Simulation summary

[PET-OMat-S (machine-learned potential)] ordered Ba₀.₅Sr₀.₅In₀.₂₅Ga₀.₇₅Al (I4mm): volume = 28.2 Å³ per atom
[PBEsol0] GeMg₄SeTe₄ (I4/mmm), at 4 GPa: computed band gap = 1.72 eV
[BLYP] CuIn₄Sb₄S (R3m): density of states within about 0.2 eV of the Fermi level = 0.510 states/eV per atom
[HSE06] D022 vanadium trialuminide, +1.6% strain along [100], no Poisson relaxation (remark: without LO-TO splitting): top optical phonon = 387 cm⁻¹
[HSE06] Sn₆SSeTe₄ (P3m1), using the Ge₆SSeTe₄ cell parameters: computed band gap = 0.00 eV
[HSE06] ordered CaMgSe₀.₅S₁.₅ (Amm2): mean distance from Se to its 5 nearest neighbours = 2.735 Å
[r²SCAN] Cu2ZnI4 (I-42m): computed band gap = 2.13 eV [measured: Cu2ZnI4 (I-42m): band gap 3.1 eV (film, optical absorption)]
[optB86b-vdW] wolframite-type magnesium molybdate: energy of formation = -2.54 eV per atom [measured: MgMoO4 (C2/m): formation enthalpy -2.384 eV/atom (298 K)]
[r2SCAN+D3(BJ)] vacancy-ordered double perovskite rubidium hexachlorostannate (Fm3̄m) (remark: without LO-TO splitting): top optical phonon = 314 cm⁻¹ [measured: highest zone-centre phonon 318 cm⁻¹ (at room temperature, by Raman spectroscopy, on small crystals)]
[vdW-DF-cx] ordered Cd₀.₂Hg₀.₈S₀.₂Se₀.₂Te₀.₆ (Cm): energy of mixing from Cd5SSeTe3 and Hg5SSeTe3 in the Cm structure = -11.62 meV/atom
[optB88-vdW] Ca₂SCl₂ (P3̄m1): hole mass (harmonic mean over directions) = 0.969 m_e, shear modulus (Hill average) = 17.62 GPa, Young's modulus (Hill average) = 44.39 GPa, elastic constant C11 = 70.52 GPa, elastic constant C12 = 21.26 GPa
[r²SCAN] LaIrGa₃ (I4mm), using the LaNiGa₃ cell parameters: mean distance to the nearest neighbour = 2.582 Å, mean distance from the Ir site to its 5 nearest neighbours = 2.449 Å
[HSE06] KBa2BiO5 (Immm), -2% biaxial strain in the (010) plane: computed band gap = 3.11 eV
[PET-OMat-S (machine-learned potential)] LiY₂AuO₂Te₂ (P4̄m2), uniaxial strain ∥ [100]: +1.6%: volume = 20.3 Å³ per atom
[r²SCAN] ordered AlP₀.₇₅As₀.₂₅ (R3m), at 6 GPa: computed smallest direct gap = 2.532 eV
[HSE06] Sr₂CuO₃ (distrontium cuprate) (Immm), uniaxial strain ∥ [001]: -2%: volume = 14.4 Å³ per atom [measured: unstrained Sr2CuO3 (Immm): volume 14.54 Å³/atom (diffraction)]